DFT results

We ran PET-OMat-S (machine-learned potential) on W2CoCu (No. 123) and found that its softest optical mode frequency at q = 0 (negative if unstable) is 97.81 cm⁻¹.
When Al3SbAs2 (P3m1) (+2.25% shear strain between [11-20] and [1-100]) is calculated with PET-OMat-S (machine-learned potential), the E_strain is 1.528 meV/atom and the shear component of the stress tensor is 0.841 GPa.
When Mg2PBr (P3m1) is calculated with DFT (PBE) (remark: without LO-TO splitting), the highest phonon wavenumber at q = 0 (without LO–TO splitting) is 323 cm⁻¹.
When rock-salt lithium bromide ([001], [110] shear strain component = +1.8%) is calculated with DFT (r2SCAN), the E_strain is 0.441 meV/atom and the shear component of the stress tensor is 0.383 GPa.
We ran r2SCANh on Ba2TiSnO6 (P4/mmm) (+2% biaxial strain in the (001) plane, other dimensions held) and found that its theoretical Eg^dir is 3.177 eV.
We ran vdW-DF-cx on C15 NaPt2 (Fd-3m) and found that its formation energy per atom is -0.25 eV per atom.
We ran DFT (PBEsol) on InGaAs2 (P3m1) and found that its formation energy per atom is -0.22 eV per atom.
We ran DFT (PBE) on rutile tungsten dioxide (No. 136) (ε_biax = -1.2% in the (001) plane) and found that its DOS near EF (about ±0.2 eV) is 0.265 states/eV per atom, its E_strain is 6.764 meV/atom and its mean in-plane stress σ∥ (positive = tensile) is -7.950 GPa.
When CdZnO2 (P-4m2) (+1.5% uniaxial strain along [100]) is calculated with PET-MAD-S 1.6 (machine-learned potential) (remark: without LO-TO splitting), the highest phonon wavenumber at q = 0 (without LO–TO splitting) is 495 cm⁻¹.
When Zr3Mo2AlN6 (P3m1) is calculated with SevenNet-l3i5 (machine-learned potential), the formation energy per atom is -0.90 eV per atom.
When TaNbAsP (Imm2) is calculated with DFT (PBEsol), the a is 3.345 angstrom, the b-axis length is 3.405 angstrom, the cell length c is 11.44 angstrom, the crystallographic density Dx is 9.680 g/cc, the mean NN distance is 2.538 angstrom and the minimum first-shell coordination distance d_min of Nb is 2.510 angstrom.
When MoAl (No. 65) (+3% [100] uniaxial strain) is calculated with DFT (r2SCAN), the a is 3.378 angstrom, the b-axis length is 4.284 angstrom, the cell length c is 4.216 angstrom, the crystallographic density Dx is 6.691 g/cc, the mean NN distance is 2.701 angstrom and the minimum first-shell coordination distance d_min of Al is 2.701 angstrom.
When EuGd2S4 (No. 122) is calculated with PBE+U, the a is 8.565 angstrom and the cell length c is 8.528 angstrom.
We ran DFT (LDA) on AgNiPCl (No. 160) and found that its average electron speed at the Fermi level is 2.381 10⁵ m/s.
When barium hafnium sulfide (No. 140) is calculated with DFT (PBEsol), the formation energy per atom is -1.90 eV per atom.
When RbSrLaWO6 (No. 216) is calculated with DFT (PBEsol), the atomic volume is 15.6 Å³/atom.
When Mg3P2 (P-3m1) (+1% biaxial strain in the (0001) plane) is calculated with DFT (PBEsol), the atomic volume is 19.5 Å³/atom. Experiment gives unstrained Mg3P2 (Pn-3m) a volume of 20.75 Å³/atom (diffraction).
We ran optB88-vdW on CdHgSSe (No. 156) (ε_biax = -2% in the (0001) plane) and found that its atomic volume is 28.1 Å³/atom.
When Ge5Si9 (R3m) (-4.5% biaxial strain in the (0001) plane, other dimensions held) is calculated with DFT (PBEsol), the mean NN distance is 2.307 angstrom, the minimum first-shell coordination distance d_min of Ge is 2.311 angstrom and the first-shell Ge bond distance (max.) is 2.353 angstrom.
We ran DFT (PBEsol) on LuCoMnSi2 (I-4m2) (on the lattice of PrCoMnSi2) and found that its mean NN distance is 2.431 angstrom and its ⟨d⟩ from the Lu site to its 18 NNs is 3.116 angstrom.
When NbFeN2 (P-4m2) is calculated with DFT (PBEsol) (remark: doubtful), the DOS near EF (about ±0.2 eV) is 0.839 states/eV per atom and the average electron speed at the Fermi level is 2.544 10⁵ m/s.
We ran PBE+D3(BJ) on Mo4Se5Te3 (No. 156) and found that its a is 3.357 angstrom, its cell length c is 26.18 angstrom, its crystallographic density Dx is 7.548 g/cc and its mean NN distance is 2.594 angstrom.
When hcp lithium metal (No. 194) ([11-20], [1-100] shear strain component = +3.6%) is calculated with MEAM (force field) (remark: without LO-TO splitting), the highest phonon wavenumber at q = 0 (without LO–TO splitting) is 252 cm⁻¹.
We ran revPBE on PtRuNi2Si4 (No. 6) and found that its atomic volume is 13.7 Å³/atom.